Y2Au5F21 (P2/c): theory against experiment

Volume. Calculations give 15.19 Å³/atom with DFT-r2SCAN. Measurements give 15.16 Å³/atom (diffraction).